Calculations on CoTe (P6₃/mmc) with r²SCAN+rVV10 yield a volume of 18.3 Å³ per atom.
Calculations on As₈Cd₇Sb₈Sn₈Zr (P1) with r²SCAN+rVV10 yield a volume of 31.3 Å³ per atom.
As measured, MnO7Si2Sr2 (P-421m) has a volume of 14.21 Å³/atom (293 K, diffraction). With HSE, we obtain for MnO₇Si₂Sr₂ (P4̄2₁m) a volume of 14.3 Å³ per atom.
Calculations on HfO₈W₂ (C2/c) with HSE yield a volume of 12.9 Å³ per atom.
With r²SCAN, we obtain for Ge₂Zr₃ (P4/mbm) a volume of 19.5 Å³ per atom.
Calculations on Al₂B₂BaO₇ (R32) with HSE yield a volume of 14.9 Å³ per atom.
Calculations on SmBiO4 (C2/c) with r²SCAN+rVV10 yield a volume of 13.7 Å³ per atom.
In the lab, AlCuO2 (R-3m) shows a volume of 10.04 Å³/atom (diffraction). Calculations on delafossite AlCuO₂ (R3̄m) with r²SCAN yield a volume of 9.9 Å³ per atom.
Calculations on Sr8Mn15AgSb16 (Cm) with r²SCAN+rVV10 yield a volume of 27.7 Å³ per atom.
Calculations on Sc2SnTe4 (C2/m) with r²SCAN+rVV10 yield a volume of 31.8 Å³ per atom.
With r²SCAN+rVV10, we obtain for Zr3Te (I-4) a volume of 22.8 Å³ per atom.
With r²SCAN, we obtain for Ge₆Mn₆Nd (Amm2) a volume of 16.2 Å³ per atom.